Relaxed structures from a DFT study of Si on S's site in WS2 (P63/mmc)

They can include metastable forms and reference structures, such as a clean host or a free molecule. Learned potentials proposed many of the starting structures, and made any amorphous part.

A periodic cell (S35SiW18, charge -1, net moment 1 μB), relaxed in HSE06:
54
Lattice="9.5115 0 0 4.7557 8.2372 0 0 0 12.4942" pbc="T T T"
S 1.59 0.91 1.593
S 4.76 0.911 1.595
S 7.93 0.91 1.593
S 3.174 3.656 1.596
S 6.345 3.655 1.595
S 9.516 3.657 1.593
S 4.76 6.402 1.595
S 7.929 6.401 1.595
S 11.102 6.401 1.594
W 3.169 1.82 3.144
W 6.342 1.82 3.144
W 9.511 1.821 3.139
W 4.755 4.566 3.143
W 7.927 4.565 3.143
W 11.095 4.566 3.144
W 6.34 7.314 3.143
W 9.511 7.313 3.142
W 12.682 7.313 3.143
S 1.584 0.913 4.695
S 4.76 0.909 4.69
S 7.937 0.913 4.695
S 9.516 3.649 4.695
S 3.175 3.655 4.691
S 6.346 3.655 4.691
S 4.76 6.401 4.691
S 7.931 6.402 4.689
S 11.101 6.402 4.69
Si 9.507 1.823 7.741
S 3.163 1.817 7.803
S 6.33 1.817 7.8
S 4.746 4.564 7.804
S 7.912 4.569 7.807
S 11.089 4.566 7.804
S 6.333 7.303 7.806
S 9.502 7.309 7.822
S 12.671 7.309 7.801
W 3.171 3.655 9.349
W 6.331 3.652 9.35
W 4.749 6.394 9.35
W 1.608 0.89 9.353
W 4.754 0.917 9.361
W 7.903 0.897 9.352
W 9.506 3.688 9.354
W 7.917 6.397 9.363
W 11.102 6.398 9.362
S 3.172 1.832 10.905
S 6.326 1.832 10.906
S 9.506 1.821 10.863
S 4.745 4.562 10.896
S 7.896 4.564 10.905
S 11.107 4.566 10.905
S 6.321 7.292 10.905
S 9.503 7.31 10.9
S 12.683 7.297 10.906

A periodic cell (S35SiW18, charge -2), relaxed in HSE06 with forces of up to 0.10 eV/Å left:
54
Lattice="9.5115 0 0 4.7557 8.2372 0 0 0 12.4942" pbc="T T T"
S 1.583 0.917 1.584
S 4.758 0.914 1.587
S 7.931 0.917 1.585
S 3.171 3.657 1.587
S 6.346 3.654 1.585
S 9.515 3.656 1.583
S 4.755 6.409 1.586
S 7.923 6.401 1.588
S 11.101 6.404 1.586
W 3.165 1.82 3.138
W 6.342 1.821 3.137
W 9.509 1.826 3.141
W 4.757 4.573 3.128
W 7.929 4.563 3.136
W 11.091 4.567 3.137
W 6.335 7.323 3.135
W 9.51 7.314 3.134
W 12.68 7.321 3.135
S 1.576 0.919 4.705
S 4.758 0.908 4.687
S 7.938 0.918 4.709
S 9.515 3.644 4.702
S 3.178 3.66 4.683
S 6.34 3.658 4.685
S 4.757 6.403 4.685
S 7.929 6.404 4.683
S 11.098 6.405 4.686
Si 9.514 1.827 7.601
S 3.155 1.824 7.81
S 6.357 1.825 7.805
S 4.753 4.571 7.809
S 7.93 4.564 7.82
S 11.087 4.561 7.813
S 6.335 7.326 7.819
S 9.511 7.319 7.827
S 12.687 7.332 7.807
W 1.586 0.916 9.359
W 4.766 0.925 9.365
W 7.941 0.922 9.356
W 3.178 3.663 9.357
W 6.337 3.66 9.358
W 9.515 3.662 9.361
W 4.756 6.4 9.358
W 7.927 6.407 9.37
W 11.11 6.408 9.366
S 3.175 1.834 10.905
S 6.342 1.836 10.908
S 9.514 1.829 10.891
S 4.752 4.569 10.908
S 7.911 4.568 10.906
S 11.108 4.573 10.906
S 6.327 7.308 10.906
S 9.515 7.321 10.905
S 12.691 7.314 10.909

A periodic cell (S35SiW18, net moment 2 μB), relaxed in HSE06:
54
Lattice="9.5115 0 0 4.7557 8.2372 0 0 0 12.4942" pbc="T T T"
S 1.59 0.913 1.583
S 4.759 0.914 1.586
S 7.928 0.913 1.584
S 3.175 3.66 1.586
S 6.344 3.659 1.586
S 9.515 3.661 1.583
S 4.759 6.405 1.586
S 7.929 6.405 1.586
S 11.1 6.405 1.586
W 3.168 1.824 3.134
W 6.34 1.824 3.134
W 9.51 1.825 3.128
W 4.754 4.57 3.134
W 7.925 4.569 3.133
W 11.094 4.569 3.134
W 6.339 7.317 3.134
W 9.509 7.316 3.133
W 12.68 7.316 3.134
S 1.583 0.917 4.681
S 4.758 0.913 4.679
S 7.936 0.917 4.681
S 3.174 3.66 4.68
S 6.345 3.66 4.68
S 9.515 3.653 4.681
S 4.759 6.405 4.68
S 7.93 6.405 4.68
S 11.1 6.405 4.679
Si 9.461 1.778 7.685
S 3.174 1.838 7.808
S 6.325 1.822 7.8
S 4.757 4.572 7.823
S 7.936 4.559 7.82
S 11.105 4.564 7.812
S 6.338 7.334 7.818
S 9.506 7.314 7.824
S 12.67 7.312 7.802
W 1.624 0.938 9.368
W 4.757 0.921 9.366
W 7.902 0.908 9.354
W 6.349 3.643 9.356
W 3.172 3.656 9.366
W 9.545 3.682 9.374
W 4.749 6.419 9.353
W 7.927 6.405 9.363
W 11.103 6.401 9.365
S 3.185 1.837 10.928
S 6.329 1.838 10.918
S 9.509 1.826 10.878
S 4.766 4.581 10.891
S 7.925 4.571 10.911
S 11.112 4.579 10.928
S 6.337 7.321 10.906
S 9.506 7.314 10.908
S 12.687 7.305 10.914

A periodic cell (S35SiW18), relaxed in HSE06 with forces of up to 0.11 eV/Å left:
54
Lattice="9.5115 0 0 4.7557 8.2372 0 0 0 12.4942" pbc="T T T"
S 1.592 0.91 1.606
S 4.759 0.915 1.611
S 7.925 0.91 1.607
S 3.171 3.657 1.613
S 6.343 3.656 1.612
S 9.514 3.663 1.604
S 4.757 6.402 1.613
S 7.928 6.403 1.611
S 11.1 6.404 1.612
W 9.51 1.825 3.145
W 3.166 1.823 3.163
W 6.341 1.823 3.164
W 4.752 4.567 3.163
W 7.925 4.567 3.161
W 11.092 4.568 3.163
W 6.337 7.316 3.161
W 9.509 7.316 3.159
W 12.68 7.317 3.164
S 1.572 0.922 4.709
S 4.757 0.913 4.706
S 7.947 0.923 4.712
S 9.513 3.644 4.71
S 3.171 3.658 4.707
S 6.345 3.658 4.707
S 4.758 6.405 4.706
S 7.929 6.405 4.704
S 11.097 6.405 4.706
S 3.187 1.828 7.784
S 6.322 1.827 7.782
Si 9.52 1.831 7.785
S 4.754 4.572 7.784
S 7.906 4.589 7.786
S 11.108 4.586 7.785
S 6.346 7.293 7.783
S 9.511 7.319 7.807
S 12.674 7.301 7.781
W 1.627 0.886 9.314
W 4.763 0.93 9.346
W 7.907 0.901 9.312
W 3.182 3.663 9.327
W 6.336 3.66 9.327
W 9.511 3.715 9.316
W 4.756 6.4 9.326
W 7.925 6.405 9.345
W 11.115 6.405 9.346
S 9.517 1.831 10.826
S 3.176 1.84 10.883
S 6.34 1.843 10.883
S 4.753 4.571 10.877
S 7.904 4.572 10.884
S 11.114 4.572 10.883
S 6.328 7.301 10.883
S 9.51 7.317 10.886
S 12.697 7.309 10.883

A periodic cell (S35SiW18, charge +1, net moment 1 μB), relaxed in DD-RSH-CAM with forces of up to 0.13 eV/Å left:
54
Lattice="9.5115 0 0 4.7557 8.2372 0 0 0 12.4942" pbc="T T T"
S 1.591 0.91 1.6
S 4.76 0.914 1.606
S 7.928 0.911 1.601
S 3.175 3.658 1.607
S 6.343 3.658 1.607
S 9.515 3.663 1.6
S 4.76 6.404 1.607
S 7.929 6.404 1.607
S 11.101 6.404 1.608
W 9.51 1.825 3.141
W 3.166 1.822 3.157
W 6.34 1.822 3.158
W 4.752 4.568 3.158
W 7.925 4.566 3.156
W 11.091 4.568 3.157
W 6.337 7.317 3.158
W 9.508 7.316 3.155
W 12.68 7.318 3.159
S 1.575 0.923 4.703
S 4.758 0.915 4.7
S 7.944 0.924 4.704
S 9.514 3.646 4.703
S 3.173 3.66 4.7
S 6.345 3.66 4.701
S 4.759 6.407 4.701
S 7.929 6.407 4.701
S 11.099 6.407 4.7
S 3.183 1.827 7.786
S 6.322 1.824 7.785
Si 9.498 1.806 7.755
S 4.75 4.566 7.801
S 7.915 4.577 7.794
S 11.106 4.578 7.79
S 6.341 7.307 7.791
S 9.509 7.315 7.81
S 12.675 7.305 7.786
W 1.638 0.9 9.328
W 4.761 0.925 9.348
W 7.895 0.899 9.323
W 3.172 3.654 9.34
W 6.343 3.653 9.335
W 9.524 3.718 9.332
W 4.757 6.41 9.332
W 7.926 6.405 9.345
W 11.109 6.404 9.346
S 9.513 1.831 10.819
S 3.179 1.838 10.9
S 6.334 1.842 10.894
S 4.755 4.575 10.872
S 7.913 4.577 10.89
S 11.112 4.578 10.899
S 6.336 7.307 10.887
S 9.51 7.318 10.89
S 12.691 7.307 10.89

A periodic cell (S35SiW18, charge -1, net moment 1 μB), relaxed in DD-RSH-CAM with forces of up to 0.18 eV/Å left:
54
Lattice="9.5115 0 0 4.7557 8.2372 0 0 0 12.4942" pbc="T T T"
S 1.59 0.91 1.593
S 4.76 0.911 1.595
S 7.929 0.91 1.593
S 3.174 3.655 1.596
S 6.345 3.655 1.595
S 9.515 3.657 1.593
S 4.759 6.401 1.595
S 7.929 6.401 1.595
S 11.101 6.402 1.594
W 3.171 1.822 3.146
W 6.344 1.822 3.146
W 9.513 1.823 3.141
W 4.757 4.567 3.146
W 7.928 4.566 3.145
W 11.097 4.567 3.146
W 6.341 7.314 3.145
W 9.513 7.314 3.144
W 12.684 7.314 3.145
S 1.583 0.913 4.698
S 4.76 0.909 4.694
S 7.938 0.913 4.699
S 9.515 3.649 4.698
S 3.175 3.655 4.695
S 6.345 3.655 4.694
S 4.76 6.401 4.694
S 7.931 6.402 4.693
S 11.1 6.402 4.694
Si 9.507 1.823 7.735
S 3.164 1.818 7.8
S 6.329 1.819 7.797
S 4.747 4.564 7.801
S 7.911 4.569 7.805
S 11.089 4.566 7.802
S 6.334 7.302 7.803
S 9.503 7.31 7.818
S 12.672 7.308 7.798
W 1.603 0.89 9.346
W 7.904 0.898 9.344
W 3.17 3.654 9.348
W 6.329 3.652 9.349
W 9.504 3.683 9.347
W 4.748 6.392 9.349
W 4.753 0.915 9.361
W 7.916 6.396 9.362
W 11.1 6.397 9.361
S 3.17 1.83 10.904
S 6.328 1.831 10.906
S 9.506 1.82 10.861
S 4.745 4.562 10.899
S 7.898 4.564 10.904
S 11.105 4.565 10.904
S 6.322 7.294 10.904
S 9.504 7.31 10.902
S 12.683 7.299 10.905

A periodic cell (S35SiW18, charge -2), relaxed in DD-RSH-CAM:
54
Lattice="9.5115 0 0 4.7557 8.2372 0 0 0 12.4942" pbc="T T T"
S 1.584 0.916 1.583
S 4.759 0.914 1.585
S 7.931 0.916 1.584
S 3.171 3.657 1.585
S 6.346 3.656 1.583
S 9.515 3.657 1.582
S 4.757 6.409 1.583
S 7.924 6.403 1.585
S 11.101 6.404 1.584
W 3.166 1.821 3.137
W 6.342 1.823 3.137
W 9.51 1.826 3.142
W 4.756 4.572 3.129
W 7.928 4.565 3.136
W 11.092 4.567 3.137
W 6.336 7.321 3.135
W 9.51 7.315 3.135
W 12.681 7.32 3.135
S 1.578 0.918 4.704
S 4.759 0.909 4.689
S 7.937 0.917 4.706
S 9.515 3.647 4.701
S 3.178 3.66 4.685
S 6.341 3.659 4.687
S 4.757 6.402 4.687
S 7.93 6.405 4.686
S 11.099 6.405 4.687
Si 9.511 1.828 7.605
S 3.155 1.823 7.807
S 6.356 1.825 7.803
S 4.753 4.57 7.809
S 7.932 4.565 7.817
S 11.086 4.562 7.81
S 6.336 7.326 7.816
S 9.511 7.318 7.824
S 12.686 7.331 7.805
W 1.588 0.916 9.362
W 4.764 0.923 9.364
W 7.939 0.921 9.36
W 3.176 3.661 9.356
W 6.34 3.66 9.357
W 9.516 3.662 9.365
W 4.757 6.403 9.357
W 7.929 6.407 9.369
W 11.108 6.408 9.365
S 3.177 1.835 10.909
S 6.339 1.837 10.911
S 9.513 1.828 10.897
S 4.751 4.569 10.905
S 7.908 4.569 10.909
S 11.11 4.573 10.91
S 6.328 7.306 10.909
S 9.515 7.321 10.907
S 12.691 7.31 10.912

A periodic cell (S35SiW18, net moment 2 μB), relaxed in DD-RSH-CAM:
54
Lattice="9.5115 0 0 4.7557 8.2372 0 0 0 12.4942" pbc="T T T"
S 1.59 0.913 1.58
S 4.76 0.915 1.583
S 7.928 0.913 1.581
S 3.175 3.66 1.584
S 6.344 3.66 1.584
S 9.515 3.662 1.58
S 4.759 6.405 1.583
S 7.929 6.405 1.583
S 11.101 6.406 1.584
W 3.168 1.824 3.134
W 6.34 1.824 3.134
W 9.51 1.825 3.127
W 4.754 4.57 3.134
W 7.925 4.569 3.133
W 11.094 4.57 3.134
W 6.339 7.317 3.134
W 9.509 7.316 3.133
W 12.681 7.317 3.134
S 1.584 0.918 4.683
S 4.759 0.914 4.682
S 7.936 0.918 4.684
S 3.175 3.66 4.682
S 6.345 3.66 4.683
S 9.515 3.653 4.683
S 4.76 6.406 4.683
S 7.93 6.405 4.682
S 11.1 6.406 4.682
Si 9.461 1.779 7.678
S 3.173 1.837 7.806
S 6.325 1.821 7.798
S 4.756 4.572 7.821
S 7.936 4.56 7.817
S 11.104 4.564 7.81
S 6.338 7.333 7.815
S 9.505 7.314 7.822
S 12.669 7.312 7.8
W 1.623 0.937 9.369
W 4.758 0.921 9.367
W 7.903 0.908 9.355
W 6.349 3.643 9.356
W 3.171 3.655 9.365
W 9.543 3.682 9.375
W 4.749 6.419 9.352
W 7.927 6.405 9.364
W 11.104 6.401 9.365
S 3.184 1.837 10.93
S 6.329 1.838 10.921
S 9.508 1.825 10.88
S 4.766 4.58 10.893
S 7.924 4.571 10.915
S 11.111 4.579 10.931
S 6.337 7.32 10.91
S 9.506 7.313 10.911
S 12.687 7.304 10.917

A periodic cell (S35SiW18), relaxed in DD-RSH-CAM:
54
Lattice="9.5115 0 0 4.7557 8.2372 0 0 0 12.4942" pbc="T T T"
S 1.593 0.91 1.607
S 4.759 0.915 1.612
S 7.925 0.91 1.607
S 3.172 3.658 1.614
S 6.343 3.656 1.613
S 9.514 3.664 1.604
S 4.757 6.402 1.613
S 7.928 6.404 1.612
S 11.101 6.404 1.613
W 9.51 1.825 3.146
W 3.166 1.823 3.166
W 6.342 1.823 3.167
W 4.752 4.567 3.166
W 7.925 4.566 3.163
W 11.091 4.568 3.165
W 6.337 7.317 3.164
W 9.509 7.317 3.162
W 12.68 7.318 3.166
S 1.571 0.923 4.712
S 4.758 0.914 4.709
S 7.949 0.925 4.715
S 9.513 3.643 4.713
S 3.171 3.658 4.711
S 6.345 3.658 4.71
S 4.758 6.406 4.71
S 7.929 6.405 4.707
S 11.098 6.405 4.709
S 3.186 1.827 7.781
S 6.321 1.827 7.779
Si 9.519 1.83 7.77
S 4.754 4.571 7.781
S 7.906 4.588 7.783
S 11.106 4.585 7.783
S 6.346 7.292 7.78
S 9.511 7.318 7.804
S 12.673 7.3 7.778
W 1.626 0.886 9.311
W 4.763 0.93 9.345
W 7.908 0.902 9.308
W 3.182 3.663 9.325
W 6.336 3.66 9.326
W 9.51 3.714 9.314
W 4.756 6.4 9.325
W 7.925 6.405 9.344
W 11.114 6.405 9.345
S 9.516 1.831 10.825
S 3.174 1.839 10.882
S 6.34 1.842 10.883
S 4.753 4.57 10.878
S 7.904 4.572 10.884
S 11.113 4.571 10.883
S 6.328 7.301 10.883
S 9.51 7.317 10.886
S 12.697 7.309 10.883
